DFT results

* ordered Cs1.5Rb0.5PbSi (No. 120): HSE06 calculated minimum direct energy gap 1.34 eV, calculated E_g^SOC 1.10 eV, ρ_calc 4.56 g/cc, formation energy with respect to competing phases 32 meV atom⁻¹
* calcium peroxide (No. 15): HSE06 calculated minimum direct energy gap 5.33 eV
* ordered Hg0.5Cd0.5AsP (No. 20): HSE06 calculated minimum direct energy gap 0.83 eV
* GaSi3Se (P-3m1): HSE06 calculated minimum direct energy gap 1.62 eV
* TlAlTiSiO6 (I41/a): r²SCAN+U calculated minimum direct energy gap 4.75 eV
* In3Ir5S12 (No. 9): HSE06 calculated minimum direct energy gap 1.53 eV
* B6BaF2O24Si3Y6 (No. 156): HSE06 calculated minimum direct energy gap 7.08 eV
* HgIn2S2 (No. 164): HSE06 calculated minimum direct energy gap 1.37 eV, ρ_calc 5.34 g/cc, formation energy with respect to competing phases 59 meV atom⁻¹
* scheelite-type lithium scandium tetrafluoride: HSE06 calculated minimum direct energy gap 8.88 eV
* O7Pt2Sm2 pyrochlore: HSE06 (remark: 4f levels left out) calculated minimum direct energy gap 3.34 eV
* LuO4Pa (No. 123): HSE06 calculated minimum direct energy gap 4.25 eV, ρ_calc 10.44 g/cc, formation energy with respect to competing phases -119 meV atom⁻¹
* NaVO3 (R3c): HSE06 calculated minimum direct energy gap 3.68 eV [experimental value: NaVO3 (C2/c): band gap 3.1 eV (powder, 295 K, diffuse reflectance)]
* CaPb3S3Te (No. 221): r2SCAN calculated minimum direct energy gap 0.59 eV
* Sn4Se3S (R-3m): HSE06 calculated minimum direct energy gap 0.41 eV [experimental value: Sn4Se3S (alloy, Pnma): band gap 0.99 eV (77 K)]
* tungsten sulfoselenide (No. 187): HSE06 calculated minimum direct energy gap 1.26 eV [experimental value: WSeS (alloy, P63/mmc): optical gap 1.77 eV (1 layer, micro-photoluminescence peak)]
* GeO4Ti (No. 31): HSE06 calculated minimum direct energy gap 3.31 eV, calculated E_g^SOC 3.31 eV
* CuNbRb2Te4 (No. 29): HSE06 calculated minimum direct energy gap 1.87 eV, calculated E_g^SOC 1.73 eV
* AgCuSc2Te4 (No. 160): HSE06 calculated minimum direct energy gap 1.58 eV, ρ_calc 5.77 g/cc, formation energy with respect to competing phases 17 meV atom⁻¹
* B12Ge2Zn (No. 62): r²SCAN+rVV10 calculated minimum direct energy gap 1.68 eV
* O6Ru2Sr (No. 162): HSE06 calculated minimum direct energy gap 2.48 eV [experimental value: band gap 0.4 eV (single crystal, 10 K, Ru L3 RIXS)]
* CaO2Zn (No. 166): HSE06 calculated minimum direct energy gap 4.75 eV
* Al5O12Sc3 (No. 146): HSE06 calculated minimum direct energy gap 7.04 eV, ρ_calc 4.04 g/cc, formation energy with respect to competing phases 68 meV atom⁻¹
* AuAlSnTe4 (I-4): HSE06+D3 calculated minimum direct energy gap 1.26 eV, ρ_calc 6.60 g/cc, formation energy with respect to competing phases 38 meV atom⁻¹
* B4O8Si (No. 32): HSE06 calculated minimum direct energy gap 9.90 eV
* NNbO3Zr (No. 14): HSE06 calculated minimum direct energy gap 2.94 eV, calculated E_g^SOC 2.78 eV, ρ_calc 6.38 g/cc, formation energy with respect to competing phases 39 meV atom⁻¹
* GaK4NaO14V4 (No. 81): r²SCAN+U calculated minimum direct energy gap 3.96 eV
* nitryl fluoride (No. 41): HSE06 calculated minimum direct energy gap 6.86 eV
* antimony tritelluride (No. 166): HSE06+D3 calculated minimum direct energy gap 0.20 eV, ρ_calc 6.84 g/cc, formation energy with respect to competing phases -34 meV atom⁻¹ [experimental value: density 6.5 g/cm³ (rhombohedral)]
* C2LiN7Na4 (No. 139): HSE06 calculated minimum direct energy gap 4.23 eV
* YTiSbO6 (P312): HSE06 calculated minimum direct energy gap 4.79 eV, calculated E_g^SOC 4.64 eV
* O4PtSn (No. 13): HSE06 calculated minimum direct energy gap 2.45 eV
* BeGd6I12 (No. 148): HSE06 calculated minimum direct energy gap 1.04 eV